Calculated properties

Within vdW-DF2, SrCuCrS3 in P21/m (spins parallel) is found to have an average volume per atom of 21 Å³/atom.
Within PBEsol, Ba2LaRuO6 in R-3, rhombohedral (under uniaxial strain of +1.6% in the [1-100] direction) is found to have an average volume per atom of 15 Å³/atom. Experiment gives unstrained Ba2LaRuO6 (P-1) a volume of 15.59 Å³/atom (diffraction).
Within r2SCAN, Ge5Si4C in Imm2 is found to have an average volume per atom of 19 Å³/atom.
Within r2SCAN, ordered Ti1.5Hf1.5V in Immm, orthorhombic (under an applied pressure of 8 GPa) is found to have an average volume per atom of 17 Å³/atom.
Within r2SCAN, InAlPAs in Cm, monoclinic is found to have an average volume per atom of 24 Å³/atom.
Within PET-OMat-S (machine-learned potential), Cd3S2Se in R3m is found to have an average volume per atom of 27 Å³/atom.
ZnAc2O4 in I4/mmm, tetragonal ((001) biaxial strain, ε = +0.5%) was studied in HSE06, where its average volume per atom equals 15 Å³/atom.
Mg2CdY3Cu3 in Amm2, orthorhombic ((001) biaxial strain, ε = -1.5%) was studied in HSE06, where its average volume per atom equals 21 Å³/atom.
Fe2AgGa3 in P4/mmm, tetragonal (ferromagnetic (110) sheets with alternating magnetization) was studied in PBEsol, where its average volume per atom equals 13 Å³/atom.
Within HSEsol, PdAl2 in Fm-3m is found to have an average volume per atom of 17 Å³/atom.
zinc diarsenide in Pa-3, cubic was studied in LDA, where its average volume per atom equals 19 Å³/atom. As measured, ZnAs2 (P21/c) has a volume of 23.29 Å³/atom (diffraction).
Ti5Pt in Cmmm, orthorhombic (under uniaxial strain of +3% in the [010] direction) was studied in PBEsol, where its average volume per atom equals 16 Å³/atom.
Within PBEsol, chalcopyrite zinc tin nitride is found to have an average volume per atom of 13 Å³/atom.
InScZnO4 in R3m, rhombohedral ((0001) biaxial strain, ε = -1%) was studied in WC, where its average volume per atom equals 12 Å³/atom.
CdZn5SSe5 in P3m1, trigonal was studied in Stillinger-Weber (force field), where its average volume per atom equals 23 Å³/atom.
Within r2SCAN, Ba3SrNb2O9 in P6_3/mmc, hexagonal ((0001) biaxial strain, ε = +3%) is found to have an average volume per atom of 17 Å³/atom. As measured, unstrained Ba3SrNb2O9 (P63/mmc) has a volume of 16.33 Å³/atom (diffraction).